Computed values

According to rev-vdW-DF2, skippenite (Bi2Se2Te) [R-3m] (+3% biaxial strain in the (11-20) plane) has a volume of 32 Å³/atom. Experiment gives unstrained Bi2Se2Te (R-3m) a volume of 29.43 Å³/atom (diffraction).

At the r²SCAN+D4 level, C₄H₄N₂O₃ [P1̄] (at a pressure of 6 GPa) shows a volume of 7 Å³/atom. In experiments on C4H4N2O3 (P-1) at ambient pressure, the volume is 9.08 Å³/atom (150 K, diffraction).

According to PET-MAD-S 1.6+D3(BJ) (machine-learned potential), S1 Se2 [C2] has a volume of 27 Å³/atom.

According to PET-OMat-S (machine-learned potential), Fe2 Ir1 Rh6 Ti3 [C2/m] has a volume of 14 Å³/atom.

At the DFT-LDA level, orthorhombic InS shows a volume of 22 Å³/atom. Experimentally, it has a volume of 23.29 Å³/atom (diffraction).

According to DFT (PBEsol), Na3 Se4 Ta1 [I4̄2m] has a volume of 32 Å³/atom.

At the SevenNet-0 (machine-learned potential) level, Mn3 Se6 V1 [R3̄] shows a volume of 21 Å³/atom.

At the HSE06 hybrid DFT level, Bi2 Ge2 Te5 [Cm] ((100) in-plane biaxial strain of +0.8%) shows a volume of 33 Å³/atom.

At the r2SCAN meta-GGA level, rock-salt GaN [Fm-3m] (-1.5% biaxial strain in the (110) plane) shows a volume of 9 Å³/atom. Experimentally, unstrained GaN (P63mc) has a volume of 11.52 Å³/atom (diffraction).

At the r²SCAN+D3(BJ) level, Au1 Cl3 [P2₁/c] shows a volume of 26 Å³/atom. Measurements on Au1 Cl3 (P21/c) find a volume of 26.81 Å³/atom (diffraction).

At the DFT (PBEsol) level, Ba2 Pt1 [R3̄m] shows a volume of 42 Å³/atom.

According to DFT-LDA, Ba3Al2Ge2 [Immm] has a volume of 30 Å³/atom.

According to r2SCAN meta-GGA, Cr1 N1 [P6₃mc] has a volume of 8 Å³/atom. Experiment gives Cr1 N1 (Fm-3m) a volume of 8.92 Å³/atom (diffraction).

According to DFT (PBEsol), Ca2 Cr1 F10 V1 [P1̄] (at a pressure of 6 GPa) has a volume of 12 Å³/atom.

According to PBEsol+SOC, Au3 Ca2 In2 Pd1 [P3m1] (at a pressure of 2 GPa) has a volume of 21 Å³/atom.

According to SevenNet-0 (machine-learned potential), Cd6 S7 Se1 Sn2 [P3m1] has a volume of 28 Å³/atom.

At the r2SCAN meta-GGA level, Li1 Rh1 Sn1 Ti1 [F4̄3m] shows a volume of 15 Å³/atom.

At the HSE06 hybrid DFT level, Al1 As3 B1 Ga1 [Cm] shows a volume of 19 Å³/atom.

At the DFT (PBEsol) level, HfZr4C4N [I4/mmm] shows a volume of 12 Å³/atom.

According to SevenNet-l3i5+D3(BJ) (machine-learned potential), C₄H₄N₆O₅ [P2₁/c] has a volume of 10 Å³/atom. When C4H4N6O5 (P21/c) is measured, the volume is 9.84 Å³/atom (294 K, diffraction).

According to non-SCC DFTB (tight binding), O2 Si1 [C2] has a volume of 16 Å³/atom. When O2 Si1 (P3121) is measured, the volume is 12.58 Å³/atom (diffraction).

According to HISS, V5 W2 [R3̄m] has a volume of 14 Å³/atom.

According to r2SCAN meta-GGA, Ag2 Cr1 Pd9 [P4/mmm] (↑↓↑↓ spin stacking of (001) planes) has a volume of 15 Å³/atom.

At the MACE-MPA-0 (machine-learned potential) level, Ca1 Cu2 Ge1 Te4 [Fmm2] shows a volume of 31 Å³/atom.

At the r²SCAN+D3(BJ) level, C₅H₂BrI₂N [P2₁/c] shows a volume of 18 Å³/atom. Experimentally, C5H2BrI2N (P21/c) has a volume of 18.93 Å³/atom (299 K, diffraction).

According to DFT (PBEsol), ordered Zr₀.₅Ti₀.₅O₂ [P4̄2₁m] (ε_[001] = -1%, uniaxial) has a volume of 11 Å³/atom.

According to DFT (PBEsol), Gd2 O7 Zr2 [C2/m] has a volume of 17 Å³/atom.

According to SG4, Be1 Li2 Se4 Sn1 [I4̄] (at a pressure of 1.5 GPa) has a volume of 22 Å³/atom.

According to DFT (PBEsol), As2 Se2 Ti1 Zr1 [C2/c] has a volume of 19 Å³/atom.

At the r²SCAN+D3(BJ) level, InGa2TeSe2 [P3m1] (-2% biaxial strain in the (0001) plane) shows a volume of 27 Å³/atom.

According to r²SCAN+D3(BJ), P2 Po3 [R3̄m] has a volume of 27 Å³/atom.

According to PET-OMat-S (machine-learned potential), Ag3 Au2 Mg2 Pd5 [Cm] (at a pressure of 2.5 GPa) has a volume of 16 Å³/atom.